## GaPd2Al (Cmcm), in the MgPd2Ga lattice
DFT (LDA) results
density of states within about 0.2 eV of the Fermi level: 0.356 states/eV per atom

## hcp Ni, [1-100]–[11-20] shear strain: +1.5%
r2SCAN+rVV10 results
density of states within about 0.2 eV of the Fermi level: 1.465 states/eV per atom
mean Fermi velocity: 2.643 10⁵ m/s
spin polarisation near the Fermi level: -80.04 %
largest spin moment on one atom: 0.696 μB
lab value: unstrained Ni (Fm-3m): ordered moment = 0.6 μB (for Ni, reduced to saturation at 0 K)